Relaxed structures from a DFT study of Pb on Mg's site in MgF2 (P42/mnm)

They can include metastable forms and reference structures, such as a clean host or a free molecule. Learned potentials proposed many of the starting structures, and made any amorphous part.

A periodic cell (F52Mg25Pb, charge +2), relaxed in r2SCAN with forces of up to 0.30 eV/Å left:
78
Lattice="9.2388 0 -3.0447 0 4.6194 -9.1341 4.6194 9.2388 0" pbc="T T T"
F 10.185 8.295 -10.657
F 10.137 12.924 -10.653
F 8.309 5.538 -10.558
Mg 6.832 7.012 -10.633
F 8.355 10.075 -10.63
Mg 11.446 11.46 -10.584
F 10.635 6.009 -9.172
F 12.449 12.475 -9.166
Mg 4.632 4.628 -9.135
F 6.018 6.028 -9.142
F 1.469 6.07 -9.14
F 7.849 7.799 -9.143
F 3.238 7.855 -9.143
Mg 9.27 9.159 -9.11
Mg 4.613 9.283 -9.149
F 10.615 10.6 -9.078
F 5.978 10.74 -9.14
F 7.781 12.502 -9.146
Mg 9.24 4.615 -8.95
F 5.539 8.364 -7.657
F 12.962 10.193 -7.674
F 5.511 3.705 -7.616
F 3.7 5.543 -7.632
Mg 6.919 6.94 -7.596
Mg 2.424 7.014 -7.551
F 10.164 8.292 -7.587
F 8.355 10.093 -7.623
F 3.692 10.174 -7.631
Mg 7.038 11.475 -7.604
Mg 11.531 11.559 -7.6
F 0.93 3.696 -7.519
F 8.299 5.517 -7.546
F 3.218 3.232 -6.105
F 7.824 3.2 -6.063
Mg 4.611 4.643 -6.101
F 6.007 6.029 -6.094
F 10.615 5.977 -6.135
F 7.857 7.827 -6.084
Mg 9.252 9.214 -6.077
Mg 4.65 9.267 -6.141
F 10.644 10.627 -6.073
F 6.037 10.659 -6.115
Mg 9.213 4.591 -6.037
F 3.248 7.881 -6.043
F 12.931 10.162 -4.664
Mg 2.332 2.298 -4.578
Mg 6.824 2.382 -4.575
F 5.508 3.765 -4.554
F 3.699 5.566 -4.592
Mg 11.441 6.845 -4.626
Mg 2.312 6.929 -4.567
Mg 6.944 6.918 -4.582
F 5.565 8.341 -4.633
F 8.352 10.152 -4.562
F 0.902 3.663 -4.502
F 10.171 3.683 -4.547
F 8.323 5.493 -4.519
F 10.163 8.314 -4.547
Mg 4.625 9.239 -3.227
F 3.249 3.258 -3.101
Mg 4.593 4.7 -3.068
F 1.415 1.381 -3.011
F 6.084 1.354 -3.032
F 7.888 3.113 -3.038
Mg 9.251 4.575 -3.029
F 10.626 6.002 -3.035
F 6.012 6.06 -3.035
F 3.228 7.847 -3.007
F 7.844 7.831 -3.036
F 12.394 7.791 -3.038
Mg 9.231 9.229 -3.044
Pb 13.854 9.237 -3.049
Mg 2.418 2.398 -1.596
F 5.551 8.32 -1.615
F 3.726 0.933 -1.526
F 5.507 3.782 -1.549
F 3.678 5.562 -1.521
Mg 7.029 6.846 -1.544

A periodic cell (F52Mg25Pb), relaxed in r2SCAN:
78
Lattice="9.2388 0 -3.0447 0 4.6194 -9.1341 4.6194 9.2388 0" pbc="T T T"
Mg 6.894 6.939 -10.634
F 10.173 8.334 -10.633
F 8.337 10.084 -10.631
Mg 11.436 11.475 -10.624
F 10.075 12.91 -10.609
F 8.264 5.585 -10.406
Mg 4.65 9.309 -9.158
Mg 4.587 4.651 -9.132
F 5.954 6.06 -9.116
F 10.651 6.053 -9.133
F 1.552 6.268 -9.142
F 3.309 7.92 -9.143
F 7.809 7.857 -9.117
Mg 9.251 9.176 -9.118
F 10.605 10.601 -9.099
F 5.994 10.756 -9.144
F 7.758 12.513 -9.137
F 12.41 12.461 -9.145
Pb 4.77 13.687 -9.142
Mg 9.221 4.636 -8.998
F 5.55 8.377 -7.65
F 12.955 10.187 -7.7
F 5.5 3.714 -7.642
F 3.7 5.539 -7.59
Mg 6.91 6.941 -7.612
Mg 2.392 7.017 -7.586
F 10.151 8.307 -7.596
F 8.341 10.113 -7.638
F 3.714 10.189 -7.626
Mg 7.016 11.504 -7.558
Mg 11.526 11.559 -7.62
F 8.301 5.541 -7.546
F 1.06 3.585 -7.154
F 7.786 3.252 -6.114
Mg 4.641 4.616 -6.091
Mg 9.212 4.598 -6.061
F 6.013 6.022 -6.104
F 10.619 5.984 -6.134
F 7.837 7.838 -6.104
F 3.246 7.88 -6.069
Mg 9.228 9.234 -6.09
Mg 4.648 9.265 -6.14
F 6.117 10.552 -6.061
F 10.585 10.659 -6.124
F 3.34 3.152 -6.049
F 12.891 10.202 -4.84
F 5.536 8.31 -4.662
Mg 2.333 2.308 -4.565
Mg 6.895 2.306 -4.598
F 5.547 3.716 -4.565
F 10.168 3.718 -4.587
F 3.727 5.542 -4.584
F 8.317 5.488 -4.563
Mg 2.321 6.928 -4.571
Mg 6.945 6.921 -4.588
Mg 11.447 6.853 -4.608
F 10.127 8.307 -4.613
F 0.907 3.691 -4.49
F 8.351 10.137 -4.542
Mg 4.617 9.255 -3.2
F 3.267 3.254 -3.079
Mg 4.644 4.65 -3.068
F 6.106 5.933 -3.091
F 3.201 7.827 -3.052
F 7.96 7.752 -3.099
Mg 9.268 9.209 -3.052
F 1.429 1.423 -3.048
F 6.055 1.36 -3.042
F 7.857 3.14 -3.048
Mg 9.219 4.544 -3.045
F 10.569 5.923 -3.048
F 12.146 7.731 -3.044
F 5.692 8.204 -1.992
F 3.722 0.927 -1.553
Mg 2.396 2.4 -1.564
F 3.721 5.566 -1.553
Mg 7.024 6.873 -1.591
F 5.552 3.755 -1.536

A periodic cell (F52Mg25Pb, charge -2), relaxed in r2SCAN:
78
Lattice="9.2388 0 -3.0447 0 4.6194 -9.1341 4.6194 9.2388 0" pbc="T T T"
F 8.336 10.083 -10.663
F 10.155 12.943 -10.668
Mg 6.898 6.943 -10.612
Mg 11.497 11.454 -10.55
F 10.176 8.374 -10.539
F 8.25 5.656 -10.252
F 1.347 6.566 -9.198
F 3.325 7.865 -9.155
F 6.026 10.624 -9.176
F 7.945 12.344 -9.2
Mg 4.603 4.597 -9.129
F 5.946 6.043 -9.091
F 10.677 5.977 -9.085
F 7.759 7.93 -9.09
Mg 4.604 9.296 -9.132
Mg 9.195 9.256 -9.087
Pb 4.713 13.816 -9.144
F 7.58 3.337 -9.036
Mg 9.231 4.538 -9.04
F 10.587 10.622 -9.045
F 12.958 10.174 -7.76
F 5.398 3.663 -7.595
F 3.717 5.557 -7.61
F 8.382 5.626 -7.577
Mg 6.922 6.927 -7.608
Mg 11.54 6.935 -7.597
Mg 2.326 6.95 -7.596
F 5.53 8.313 -7.642
F 10.111 8.322 -7.59
F 8.318 10.19 -7.597
Mg 6.837 11.621 -7.624
F 3.632 10 -7.541
Mg 11.529 11.575 -7.536
F 5.185 12.164 -6.829
F 7.544 3.59 -6.158
F 3.175 3.25 -6.077
Mg 4.607 4.617 -6.083
Mg 9.175 4.671 -6.06
F 6.013 6.017 -6.09
F 10.617 6.053 -6.085
F 3.237 7.804 -6.064
F 7.834 7.833 -6.069
Mg 4.677 9.199 -6.104
Mg 9.208 9.257 -6.075
F 10.615 10.636 -6.076
F 6.302 10.283 -5.988
F 8.526 1.623 -5.343
Mg 2.308 2.274 -4.605
Mg 6.959 2.316 -4.565
F 5.49 3.673 -4.565
F 10.216 3.84 -4.646
F 3.731 5.548 -4.553
Mg 6.927 6.922 -4.553
F 5.47 8.232 -4.591
F 10.155 8.323 -4.563
F 8.331 5.538 -4.515
Mg 11.526 6.906 -4.545
F 8.433 10.191 -4.533
F 0.88 3.676 -4.406
F 1.601 1.309 -3.084
F 3.258 3.235 -3.106
Mg 4.646 4.607 -3.061
F 6.111 5.889 -3.083
F 7.944 7.787 -3.09
F 3.172 7.874 -3.059
Mg 4.604 9.298 -3.107
F 5.985 1.454 -3.006
F 7.832 3.217 -3.009
Mg 9.274 4.528 -3.032
F 10.541 5.97 -3.006
Mg 9.266 9.243 -3.032
F 12.468 7.349 -2.941
F 5.668 8.147 -1.983
Mg 2.364 2.403 -1.592
F 3.69 5.487 -1.594
Mg 7.001 6.87 -1.569
F 3.708 0.912 -1.501
F 5.526 3.727 -1.516

A periodic cell (F52Mg25Pb, charge -1, atomic moments summing to 0.5 μB), relaxed in r2SCAN:
78
Lattice="9.2388 0 -3.0447 0 4.6194 -9.1341 4.6194 9.2388 0" pbc="T T T"
F 8.32 10.109 -10.66
F 10.159 12.947 -10.664
Mg 6.916 6.938 -10.628
F 10.178 8.381 -10.573
Mg 11.487 11.469 -10.62
F 8.316 5.719 -10.183
F 1.438 6.481 -9.153
F 3.341 7.898 -9.152
Mg 4.643 9.303 -9.166
F 6.031 10.665 -9.15
F 7.922 12.384 -9.155
Mg 4.611 4.62 -9.143
F 5.95 6.057 -9.109
F 7.754 7.946 -9.092
Mg 9.205 9.246 -9.109
F 10.591 10.633 -9.094
F 12.351 12.489 -9.101
Pb 4.707 13.827 -9.135
Mg 9.224 4.607 -8.955
F 12.967 10.185 -7.752
F 5.496 3.719 -7.622
F 3.695 5.54 -7.62
Mg 6.92 6.941 -7.617
Mg 2.378 7.019 -7.592
F 5.54 8.341 -7.648
F 10.128 8.308 -7.618
F 3.689 10.096 -7.588
F 8.333 10.146 -7.594
Mg 6.951 11.544 -7.598
Mg 11.525 11.557 -7.598
F 8.331 5.574 -7.511
F 5.474 12.645 -7.074
F 3.273 3.202 -6.073
F 7.729 3.345 -6.129
Mg 4.623 4.628 -6.103
F 1.468 5.991 -6.079
F 6.018 6.02 -6.104
F 10.614 6.007 -6.128
F 3.253 7.848 -6.063
F 7.848 7.832 -6.085
Mg 4.664 9.233 -6.149
Mg 9.24 9.225 -6.087
F 6.162 10.482 -6.054
F 10.577 10.659 -6.122
Mg 9.206 4.624 -6.042
F 12.954 10.372 -5.084
F 5.532 8.278 -4.678
Mg 2.335 2.292 -4.589
Mg 6.919 2.306 -4.596
F 5.533 3.699 -4.597
F 10.195 3.773 -4.613
F 3.737 5.543 -4.575
Mg 11.498 6.845 -4.602
Mg 2.31 6.923 -4.577
Mg 6.946 6.912 -4.574
F 10.171 8.314 -4.578
F 8.376 10.14 -4.557
F 8.329 5.512 -4.542
F 0.904 3.675 -4.438
Mg 4.624 9.239 -3.232
F 1.494 1.372 -3.073
F 3.281 3.221 -3.103
Mg 4.665 4.611 -3.083
F 6.124 5.896 -3.103
F 3.157 7.849 -3.083
F 7.921 7.797 -3.084
F 6 1.427 -3.041
F 7.849 3.179 -3.048
Mg 9.238 4.544 -3.029
F 10.542 5.956 -3.04
F 12.413 7.428 -3.044
Mg 9.267 9.229 -3.05
F 5.543 8.103 -2.029
Mg 2.391 2.398 -1.574
F 3.701 5.479 -1.611
Mg 6.968 6.908 -1.567
F 3.712 0.909 -1.53
F 5.552 3.731 -1.542

A periodic cell (F52Mg25Pb, charge +1, atomic moments summing to 0.9 μB), relaxed in r2SCAN with forces of up to 0.10 eV/Å left:
78
Lattice="9.2388 0 -3.0447 0 4.6194 -9.1341 4.6194 9.2388 0" pbc="T T T"
Mg 6.856 6.987 -10.627
F 10.179 8.309 -10.642
F 8.342 10.086 -10.635
Mg 11.457 11.465 -10.604
F 10.131 12.925 -10.638
F 8.264 5.583 -10.425
F 10.653 6.028 -9.151
F 12.442 12.459 -9.152
Mg 4.62 4.639 -9.133
F 1.57 6.147 -9.138
F 5.983 6.057 -9.119
F 7.82 7.845 -9.124
F 3.279 7.891 -9.138
Mg 9.255 9.179 -9.113
Mg 4.638 9.3 -9.147
F 10.611 10.605 -9.088
F 5.993 10.741 -9.138
F 7.792 12.508 -9.141
Mg 9.245 4.617 -8.978
F 12.964 10.187 -7.676
F 5.516 3.714 -7.625
F 3.718 5.548 -7.606
Mg 6.921 6.941 -7.597
Mg 2.42 7.014 -7.564
F 10.158 8.306 -7.591
F 5.551 8.371 -7.644
F 8.344 10.113 -7.623
F 3.702 10.167 -7.619
Mg 7.016 11.511 -7.593
Mg 11.536 11.559 -7.611
F 8.311 5.53 -7.546
F 0.974 3.664 -7.4
F 3.262 3.209 -6.08
F 7.802 3.238 -6.09
Mg 4.628 4.635 -6.095
F 6.02 6.028 -6.089
F 10.619 5.982 -6.131
F 7.858 7.832 -6.087
Mg 9.245 9.229 -6.083
Mg 4.655 9.269 -6.132
F 6.068 10.631 -6.09
F 10.605 10.66 -6.1
Mg 9.219 4.594 -6.045
F 3.255 7.882 -6.046
F 12.889 10.204 -4.803
Mg 2.339 2.302 -4.567
Mg 6.854 2.358 -4.589
F 10.173 3.693 -4.559
F 5.527 3.753 -4.552
F 3.713 5.558 -4.588
Mg 11.458 6.848 -4.613
Mg 2.316 6.932 -4.567
Mg 6.955 6.92 -4.579
F 5.568 8.332 -4.635
F 10.16 8.317 -4.572
F 8.359 10.149 -4.552
F 0.911 3.673 -4.5
F 8.323 5.488 -4.531
Mg 4.635 9.239 -3.202
F 3.263 3.259 -3.091
Mg 4.615 4.689 -3.065
F 6.048 6.026 -3.052
F 7.888 7.81 -3.056
Pb 9.231 0.021 -3.044
F 1.436 1.398 -3.024
F 6.091 1.351 -3.038
F 7.89 3.11 -3.041
Mg 9.239 4.561 -3.03
F 10.597 5.971 -3.04
F 12.317 7.711 -3.041
F 3.224 7.83 -3.029
Mg 9.257 9.222 -3.046
F 5.599 8.285 -1.732
Mg 2.422 2.397 -1.575
F 3.751 0.94 -1.542
F 5.531 3.777 -1.548
F 3.695 5.552 -1.534
Mg 7.015 6.879 -1.548

A periodic cell (F52Mg25Pb), relaxed in r2SCAN:
78
Lattice="9.2388 0 -3.0447 0 4.6194 -9.1341 4.6194 9.2388 0" pbc="T T T"
Mg 6.862 6.973 -10.606
F 10.163 8.312 -10.629
F 8.328 10.1 -10.639
Mg 11.459 11.466 -10.618
F 10.12 12.926 -10.619
F 8.2 5.629 -10.264
Mg 4.599 4.657 -9.13
F 10.666 6.042 -9.136
F 5.926 6.097 -9.092
F 1.688 6.201 -9.139
F 3.318 7.946 -9.138
F 7.783 7.903 -9.101
Mg 9.238 9.198 -9.115
Mg 4.66 9.325 -9.145
F 10.606 10.603 -9.099
F 6.013 10.738 -9.137
F 12.428 12.447 -9.135
F 7.793 12.515 -9.138
Mg 9.241 4.617 -8.986
F 12.966 10.182 -7.693
F 5.513 3.722 -7.64
F 3.733 5.556 -7.574
Mg 6.922 6.943 -7.599
Mg 2.426 7.026 -7.576
F 10.147 8.314 -7.597
F 5.557 8.38 -7.629
F 8.333 10.136 -7.625
F 3.712 10.166 -7.604
Mg 6.996 11.539 -7.574
Mg 11.534 11.557 -7.617
F 8.325 5.549 -7.53
F 1.005 3.623 -7.272
F 3.306 3.188 -6.054
F 7.767 3.288 -6.117
Mg 4.645 4.626 -6.091
F 6.029 6.025 -6.087
F 10.623 5.98 -6.123
F 7.853 7.841 -6.087
Mg 9.231 9.243 -6.09
Mg 4.66 9.27 -6.127
F 6.104 10.588 -6.063
F 10.549 10.696 -6.13
Mg 9.22 4.596 -6.048
F 3.253 7.886 -6.049
F 12.829 10.246 -4.963
Mg 2.343 2.305 -4.562
Mg 6.867 2.341 -4.613
F 5.539 3.741 -4.551
F 10.165 3.691 -4.568
F 3.725 5.555 -4.586
Mg 11.466 6.846 -4.602
Mg 2.314 6.931 -4.569
Mg 6.959 6.923 -4.576
F 5.561 8.319 -4.644
F 10.154 8.317 -4.6
F 0.914 3.681 -4.485
F 8.322 5.486 -4.542
F 8.366 10.147 -4.54
Mg 4.638 9.236 -3.192
F 3.271 3.265 -3.086
Mg 4.633 4.68 -3.066
F 6.086 5.979 -3.076
F 3.211 7.816 -3.052
F 7.933 7.788 -3.077
Mg 9.281 9.212 -3.05
Pb 9.212 0.062 -3.044
F 1.452 1.412 -3.035
F 6.091 1.356 -3.043
F 7.878 3.111 -3.041
Mg 9.222 4.548 -3.031
F 10.563 5.932 -3.042
F 12.247 7.641 -3.041
F 5.633 8.241 -1.854
F 3.776 0.949 -1.567
Mg 2.435 2.405 -1.562
F 3.712 5.549 -1.552
Mg 6.999 6.907 -1.563
F 5.545 3.775 -1.547

A periodic cell (F52Mg25Pb, charge -1, atomic moments summing to 0.5 μB), relaxed in r2SCAN with forces of up to 0.21 eV/Å left:
78
Lattice="9.2388 0 -3.0447 0 4.6194 -9.1341 4.6194 9.2388 0" pbc="T T T"
Mg 6.865 6.922 -10.587
F 10.127 8.247 -10.601
F 8.375 10.095 -10.616
Mg 11.412 11.493 -10.572
F 9.902 12.755 -10.363
F 8.125 5.545 -10.195
F 1.745 6.001 -9.101
F 5.872 6.07 -9.051
F 3.273 7.908 -9.091
F 7.759 7.871 -9.066
Mg 9.23 9.157 -9.093
Mg 4.627 9.303 -9.109
F 10.638 10.525 -9.055
F 6.11 10.584 -9.109
F 12.415 12.419 -9.087
Pb 4.493 13.519 -9.091
Mg 4.489 4.665 -9.048
F 10.63 6.039 -9.044
F 7.68 12.53 -9.044
Mg 9.222 4.623 -8.944
F 12.953 10.162 -7.661
F 5.488 3.702 -7.584
Mg 6.877 6.904 -7.575
Mg 11.546 6.917 -7.56
F 5.497 8.336 -7.592
F 10.116 8.288 -7.566
F 8.331 10.14 -7.625
F 3.698 10.195 -7.576
Mg 11.508 11.531 -7.575
F 3.725 5.537 -7.458
F 8.312 5.53 -7.462
Mg 2.346 6.932 -7.549
Mg 6.956 11.508 -7.527
F 1.09 3.664 -7.129
F 7.765 3.255 -6.075
F 10.665 5.919 -6.072
F 7.755 7.862 -6.098
Mg 4.619 9.242 -6.097
Mg 9.16 9.255 -6.087
F 10.52 10.681 -6.091
F 3.337 3.116 -5.994
Mg 4.65 4.58 -6.021
Mg 9.24 4.556 -6.007
F 6.031 5.981 -6.032
F 3.207 7.861 -6.036
F 6.1 10.542 -6.019
F 12.778 10.157 -4.943
F 10.002 8.175 -4.765
Mg 6.891 2.291 -4.555
F 5.527 8.283 -4.619
Mg 2.361 2.269 -4.509
F 10.149 3.62 -4.525
F 0.909 3.653 -4.45
F 5.543 3.704 -4.494
F 3.726 5.525 -4.534
F 8.352 5.476 -4.517
Mg 6.967 6.913 -4.542
Mg 11.463 6.878 -4.545
F 8.371 10.092 -4.47
Mg 4.643 9.239 -3.151
F 8.001 7.71 -3.06
F 1.422 1.412 -3.035
F 6.041 1.371 -3.013
F 3.251 3.238 -3.015
F 7.824 3.16 -3.001
Mg 9.238 4.508 -3.006
Mg 4.628 4.645 -3.007
F 10.661 5.837 -3.007
F 6.094 5.952 -3.033
F 3.223 7.793 -3.015
F 11.472 8.118 -2.958
Mg 9.435 9.064 -3.007
F 5.779 8.302 -1.917
F 3.802 0.896 -1.577
Mg 2.403 2.289 -1.508
F 5.52 3.729 -1.497
F 3.703 5.551 -1.507
Mg 7.027 6.893 -1.516

A periodic cell (F52Mg25Pb, charge -2), relaxed in r2SCAN with forces of up to 0.29 eV/Å left:
78
Lattice="9.2388 0 -3.0447 0 4.6194 -9.1341 4.6194 9.2388 0" pbc="T T T"
F 8.486 10.2 -10.771
Mg 11.499 11.465 -10.68
Mg 6.863 6.98 -10.633
F 10.122 8.358 -10.605
F 10.081 12.933 -10.601
F 8.132 5.6 -10.316
F 6.419 10.314 -9.446
F 3.358 7.912 -9.204
F 7.768 12.47 -9.159
Mg 4.527 4.651 -9.129
F 5.88 6.111 -9.103
F 10.563 6.195 -9.071
F 1.507 6.307 -9.134
F 7.78 7.909 -9.119
Mg 9.18 9.292 -9.14
Mg 4.637 9.433 -9.11
F 10.522 10.733 -9.077
F 12.48 12.442 -9.141
Mg 9.259 4.704 -9.039
F 4.833 11.194 -8.104
F 12.915 10.184 -7.667
Mg 6.772 11.491 -7.657
F 5.527 3.786 -7.643
F 3.68 5.551 -7.581
Mg 2.348 7.033 -7.607
Mg 6.872 6.975 -7.633
Mg 11.524 6.97 -7.595
F 5.524 8.429 -7.617
F 10.131 8.411 -7.61
F 8.269 10.169 -7.611
Mg 11.522 11.601 -7.629
F 8.288 5.582 -7.55
F 3.205 9.739 -7.463
F 1.321 3.861 -7.038
F 7.78 3.316 -6.128
Mg 4.587 4.62 -6.096
Mg 9.221 4.663 -6.073
F 5.984 6.046 -6.111
F 10.616 6.065 -6.085
F 7.815 7.868 -6.125
Mg 4.563 9.276 -6.129
Mg 9.182 9.319 -6.109
F 10.558 10.731 -6.127
F 3.41 3.081 -6.037
F 3.308 7.742 -6.011
F 6.069 10.565 -5.982
F 12.864 10.261 -4.893
F 5.526 8.338 -4.651
F 10.094 8.357 -4.67
Mg 2.332 2.352 -4.583
Mg 6.911 2.352 -4.607
F 5.547 3.746 -4.573
F 10.161 3.737 -4.632
F 3.669 5.51 -4.563
F 8.317 5.524 -4.58
Mg 6.926 6.947 -4.613
Mg 11.518 6.99 -4.555
F 0.909 3.752 -4.466
F 8.343 10.159 -4.519
F 6.112 5.928 -3.152
F 1.434 1.431 -3.074
F 6.055 1.397 -3.067
F 3.239 3.254 -3.065
Mg 9.277 4.542 -3.076
Mg 4.631 4.648 -3.059
F 10.597 5.97 -3.133
F 7.936 7.811 -3.147
F 3.197 7.88 -3.099
Mg 9.302 9.218 -3.061
Mg 4.648 9.278 -3.146
F 7.836 3.205 -3.05
Pb 13.451 8.711 -3.022
F 5.607 8.122 -1.955
F 3.718 0.909 -1.582
F 5.478 3.696 -1.585
F 3.741 5.602 -1.579
Mg 7.05 6.898 -1.641
Mg 2.359 2.354 -1.534

A periodic cell (F52Mg25Pb), relaxed in r2SCAN:
78
Lattice="9.2388 0 -3.0447 0 4.6194 -9.1341 4.6194 9.2388 0" pbc="T T T"
Mg 6.876 6.951 -10.624
F 10.164 8.315 -10.633
F 8.332 10.087 -10.639
Mg 11.442 11.459 -10.623
F 10.096 12.911 -10.617
F 8.235 5.608 -10.335
Mg 4.655 9.313 -9.155
Mg 4.591 4.649 -9.135
F 10.662 6.041 -9.138
F 5.94 6.072 -9.108
F 1.627 6.231 -9.144
F 3.313 7.932 -9.144
F 7.79 7.879 -9.111
Mg 9.242 9.181 -9.12
F 10.604 10.594 -9.1
F 6.002 10.744 -9.143
F 12.417 12.449 -9.146
F 7.775 12.51 -9.141
Pb 4.677 13.799 -9.145
Mg 9.232 4.621 -8.992
F 12.961 10.181 -7.699
F 5.504 3.712 -7.645
F 3.719 5.545 -7.585
Mg 6.914 6.937 -7.609
Mg 2.411 7.019 -7.584
F 10.146 8.303 -7.6
F 5.551 8.373 -7.642
F 8.337 10.12 -7.635
F 3.713 10.173 -7.617
Mg 7.007 11.517 -7.57
Mg 11.529 11.553 -7.622
F 8.312 5.541 -7.541
F 1.032 3.598 -7.216
F 3.32 3.167 -6.055
F 7.771 3.269 -6.12
Mg 4.642 4.616 -6.095
Mg 9.214 4.591 -6.058
F 6.021 6.018 -6.099
F 10.62 5.974 -6.134
F 7.843 7.835 -6.099
F 3.249 7.881 -6.061
Mg 9.229 9.233 -6.093
Mg 4.654 9.264 -6.136
F 6.111 10.566 -6.066
F 10.566 10.671 -6.131
F 12.861 10.227 -4.909
F 5.548 8.309 -4.655
Mg 2.339 2.301 -4.567
Mg 6.878 2.319 -4.61
F 5.54 3.723 -4.561
F 10.163 3.697 -4.582
F 3.727 5.546 -4.589
F 8.318 5.481 -4.555
Mg 11.451 6.839 -4.61
Mg 2.317 6.926 -4.573
Mg 6.951 6.917 -4.586
F 10.138 8.304 -4.61
F 0.908 3.677 -4.491
F 8.36 10.138 -4.545
Mg 4.629 9.24 -3.199
F 3.268 3.257 -3.087
Mg 4.637 4.661 -3.071
F 6.095 5.951 -3.086
F 3.203 7.817 -3.054
F 7.944 7.766 -3.092
Mg 9.274 9.204 -3.054
F 6.075 1.349 -3.047
F 1.444 1.411 -3.046
F 7.865 3.12 -3.048
Mg 9.217 4.537 -3.041
F 10.562 5.917 -3.048
F 12.187 7.67 -3.046
F 5.663 8.216 -1.925
F 3.752 0.935 -1.565
Mg 2.416 2.398 -1.568
F 3.714 5.551 -1.556
Mg 7.011 6.885 -1.579
F 5.547 3.759 -1.546
